GaInO₃ (space group C2/m), at 16 GPa by mBJ -> orientationally averaged effective hole mass (harmonic average) 2.551 m_e
I-gold monobromide (space group I4₁/amd), -1% biaxial strain in the (110) plane by PET-OMat-S+D3(BJ) (machine-learned potential) -> strain energy 0.222 meV atom⁻¹, half-trace of the in-plane stress tensor (compression negative) -0.125 GPa
LaCrGe3 (space group P63/mmc), spins ferromagnetic by PBE -> N(E) within ~0.2 eV of EF 0.399 states/eV per atom, spin polarisation of the electronic states near the Fermi level -40.35 %, maximum site-projected spin moment 1.535 μ_B [experiment: LaCrGe3 (hexagonal BaNiO3-type, P63/mmc): ordered moment = 1.22 μB (for Cr, neutron diffraction)]
h-magnesia (space group P6₃/mmc) by SevenNet-0 (machine-learned potential) -> mean atomic volume 11 Å^3/atom [experiment: MgO (Fm-3m): volume = 9.33 Å³/atom (298 K, diffraction)]
ZnHgCdTe₃ (space group P3m1), -3.6% biaxial strain in the (0001) plane by PET-MAD-S 1.6 (machine-learned potential) -> strain energy 20.63 meV atom⁻¹, half-trace of the in-plane stress tensor (compression negative) -2.886 GPa
GeZrO4 (space group Cmmm) by PBE -> enthalpy of formation -2.4 eV atom⁻¹
In2SeS (space group R3m), at 6 GPa by HSE06@PBE -> theoretical lowest direct bandgap 1.387 eV
A15 Nb₃Sb, +2% uniaxial strain along [110] by PBE -> strain energy 4.581 meV atom⁻¹, tension-positive uniaxial stress 3.943 GPa
Ba2LaCo3O7 (space group Pmmm) by PBEsol -> crystallographic density Dx 6.803 g/cm^3, average nearest-neighbor distance ⟨dNN⟩ 2.086 Å, unit cell dimension a 3.844 Å, b-axis length 3.944 Å, lattice parameter c 11.31 Å, mean distance between the Co site and its first-shell neighbors 1.943 Å
Ni₂SeO (space group P4/mmm) by CHGNet 0.3.0 (machine-learned potential) -> isotropic shear modulus μ (Hill approximation) 45.72 GPa, E_Hill 124.4 GPa, elastic stiffness c11 249.3 GPa, elastic stiffness c12 197.4 GPa, elastic stiffness c13 42.15 GPa, elastic stiffness c33 289.3 GPa
ordered PbSi₀.₅Ge₁.₅ (space group P3m1), on the lattice of Sn2SiGe3 by r2SCAN+rVV10 -> theoretical band gap 0.0 eV
ordered Sc₀.₄In₀.₂Al₀.₄N (space group C2/m) by revPBE (remark: doubtful: it includes the strain energy of another functional's geometry) -> enthalpy of formation -0.9 eV atom⁻¹
ordered SrHf₀.₅Ti₀.₅O₃ (space group I4/m), +3.6% biaxial strain in the (001) plane by PBEsol -> unit cell dimension a 5.802 Å, lattice parameter c 7.890 Å, crystallographic density Dx 6.222 g/cm^3, average nearest-neighbor distance ⟨dNN⟩ 2.123 Å, distance from titanium to the closest atom in its first coordination shell 1.912 Å, maximum distance from Ti to its first-shell neighbors 2.026 Å
AlNb₄C₃ (space group P6₃/mmc), +1.5% uniaxial strain along [1-100] by PET-OMat-S (machine-learned potential) -> strain energy 2.961 meV atom⁻¹, tension-positive uniaxial stress 4.775 GPa
Ni₃RuGe₂Si₂ (space group Pm), -3% biaxial strain in the (001) plane by MACE-MPA-0 (machine-learned potential) -> mean atomic volume 13 Å^3/atom
double perovskite strontium magnesium tungstate (space group I4/m) by PBE0 -> theoretical band gap 5.0 eV [experiment: optical gap = 3.6 eV (onset of absorption, approximate)]
NiTiSi₄ (space group Amm2) by PBE -> mean atomic volume 14 Å^3/atom
SnLa₂CaO₆ (space group R3̄), at 3 GPa by PBEsol -> static k value 30
Mo₂WS₆ (space group Cm) by PBE+D3(BJ) (remark: doubtful) -> CBM effective mass 0.61 m_e
Fe2PtNi (space group Pmmm) by PBEsol (remark: without LO-TO splitting) -> ω_max(Γ) 258 1/cm
Zn₂MgO₃ (space group P3m1), +2.4% biaxial strain in the (0001) plane by PBEsol -> mean atomic volume 12 Å^3/atom
C₃Si (space group P3m1) by PBE0 -> theoretical lowest direct bandgap 5.541 eV
MgHgIn4S8 (space group F-43m), +3% biaxial strain in the (110) plane by HSE06 -> theoretical lowest direct bandgap 1.661 eV
TiScRbO₄ (space group I4mm) by r2SCAN -> theoretical lowest direct bandgap 2.704 eV